compound, symmetry, system, method, remark, result, experimental value
Mg2PdAu6, C2/m, "(010) slab, 5.9 Å film", DFT (r2SCAN), -, D(E) averaged from about 0.2 eV below to about 0.2 eV above EF 0.385 states/eV per atom, -
SnGe8Si3, Pm, "Si_{Ge}^{×} center (site 8 of 8), 24-atom cell, from the pure elements", DFT (r2SCAN), -, formation enthalpy 0.03 eV, -
Hf2Ta3Nb3C8, C2/m, -, HSE03, -, D(E) averaged from about 0.4 eV below to about 0.4 eV above EF 0.273 states/eV per atom, -
TiNbAl2, P4/mmm, "neutral Ti-on-Al antisite, 32-atom cell, from the pure elements", DFT (PBEsol), -, formation enthalpy 0.71 eV, -
CoPdCuSn, P3m1, "(11-20) surface, 5.8 Å film", DFT (r2SCAN), -, magnetic moment per atom 0.47 Bohr magnetons per atom, -
K2As3, Fmmm, "v_{As}^{×} center (site 1 of 2), 30-atom cell, K-rich", PET-OMat-S+D3(BJ) (machine-learned potential), -, formation enthalpy -0.21 eV, -
CsB3H3, Fm-3m, "Si_{B} center, 1 in 24", TM, -, computed largest spacing between adjacent energy levels near the Fermi level 3.677 eV, -
Hf2TiNi, P4/mmm, "Nb_{Hf} center, 1 in 16", OFR2, doubtful: it includes the strain energy of another functional's geometry, substitutional energy 0.40 eV, -
BiTe2, C2/m, "Bi_{Te}^{×} center (site 4 of 4), 36-atom cell", DFT-LDA, -, computed gap between the highest occupied and lowest unoccupied levels 0.000 eV, -
Ca5AuZn4, P4/mmm, -, r²SCAN+D3(BJ)-ATM, -, formation energy -0.35 eV atom⁻¹, -
TaIr5Al4, P4/mmm, -, DFT (PBEsol), -, D(E) averaged from about 0.4 eV below to about 0.4 eV above EF 0.216 states/eV per atom, -
KBiS2, P-3m1, -, hybrid DFT (HSE06), -, computed largest spacing between adjacent energy levels near the Fermi level 1.940 eV; computed gap between the highest occupied and lowest unoccupied levels 1.940 eV, "KBiS2 (R-3m): band gap 1.55 eV (powder, diffuse reflectance)"